rhombohedral IrCo3Si8 [R-3m, #166], at 4 GPa | DFT-r2SCAN | volume 12.9 A^3/atom
cubic Mn3GaN [Pm-3m, #221] | DFT (LDA) | volume 10.1 A^3/atom; vs experiment: volume 11.85 Å³/atom (diffraction)
monoclinic ZrSiO4 [P2, #3] | DFT-PBEsol | volume 15.7 A^3/atom; vs experiment: ZrSiO4 (I41/amd): volume 10.91 Å³/atom (diffraction)
rhombohedral NaTaO3 [R3c, #161] | DFT-PBEsol | volume 11.9 A^3/atom; vs experiment: NaTaO3 (Pnma): volume 12.54 Å³/atom (diffraction)